Calculated properties

| Compound | Symmetry | Case | Functional | Remark | Calculated direct gap E$_{g}$,dir [eV] | observed |
|---|---|---|---|---|---|---|
| ordered Mg$_{1.5}$Zn$_{0.5}$SnO$_{4}$ | R-3m, #166 | -0.8% axial strain in the [0001] direction | DFT-PBEsol | - | 1.222 | - |
| GeSi$_{2}$ | Cm, #8 | at 6 GPa | hybrid DFT (HSE06) | - | 1.073 | - |
| HgZrTa$_{2}$O$_{8}$ | Cm, #8 | - | DFT-PBE | - | 1.710 | - |
| Ga$_{3}$PAs$_{2}$ | P3m1, #156 | - | r2SCAN+D3(BJ) | - | 1.392 | - |
| Ca4PBiO | I4mm | - | optB88-vdW | - | 1.271 | - |
| TaSbO5 | I4mm | at 20 GPa | DFT-PBE | - | 1.236 | - |
| ordered Ta$_{0.25}$Nb$_{0.75}$N | Pmm2, #25 | -1.5% axial strain in the [010] direction | HSE06@PBE | - | 1.215 | - |
| Y$_{3}$Si$_{6}$N$_{11}$ | P4bm, #100 | at 12 GPa | DFT-PBEsol | - | 3.147 | - |
| MgCdHgSe$_{3}$ | P3m1, #156 | - | HSE06@PBE | - | 1.050 | - |
| ordered W$_{0.5}$Mo$_{0.5}$Se$_{2}$ | P-6m2, #187 | (0001) biaxial strain, ε = +0.8% | DFT-PBEsol | - | 1.256 | unstrained W0.5Mo0.5Se2 (alloy, P63/mmc): smallest direct gap 1.6 eV (80 K, reflectance) |
| Li2WO4 | Fd-3m | - | HSE06@PBE | - | 6.566 | - |
| ordered InGa$_{0.5}$Al$_{0.5}$O$_{3}$ | R3, #146 | - | DFT-PBEsol | - | 2.148 | - |
| lonsdaleite (C) | - | - | DFT (LDA) | - | 4.938 | C (Fd-3m): smallest direct gap 7.3 eV (ultraviolet reflectance with Kramers-Kronig analysis) |
| GeSi$_{6}$C$_{7}$ | I-4m2, #119 | biaxially strained by -3% in the (100) plane, cell otherwise fixed | GFN1-xTB (tight binding) | - | 1.931 | - |
| zinc-blende SiGe | F-43m | +1.5% biaxial strain in the (001) plane | PBE0@PBE | - | 2.818 | - |
| cubic GaP | - | - | GW (G₀W₀@PBE) | - | 2.406 | smallest direct gap 2.9 eV (0 K) |
| ordered Ba$_{0.5}$Sr$_{0.5}$ZrO$_{3}$ | P4/mmm, #123 | - | r2SCAN0 | - | 6.276 | - |
| Al2AsSb | R3m | +1.5% biaxial strain in the (0001) plane | HSE06@PBE | - | 0.853 | - |
| SnSi$_{2}$O$_{6}$ | C2, #5 | (010) biaxial strain, ε = +2.4% | DFT (LDA) | - | 3.175 | - |
| HfSnS$_{2}$Se$_{2}$ | P3m1, #156 | (0001) biaxial strain, ε = +2% | GW (G₀W₀@PBE) | - | 1.437 | - |
| ordered Hf$_{0.5}$Zr$_{0.5}$GeO$_{4}$ | P2, #3 | [010], [001] shear strain component = +2.25% | DFT (r2SCAN) | - | 3.791 | - |
| Ge5Si3 | P3m1 | +2% biaxial strain in the (0001) plane | hybrid DFT (HSE06) | doubtful: the step to a band edge, which was taken from another method's bands, may not hold here | 0.561 | - |
| LiNbO3 | Pm-3m | - | hybrid DFT (HSE06) | - | 3.658 | LiNbO3 (R3c): smallest direct gap 4.0 eV (single crystal, 298 K, direct transition) |
| TlGaTe$_{2}$ | I4/mcm, #140 | - | HSE06@PBE | - | 0.614 | - |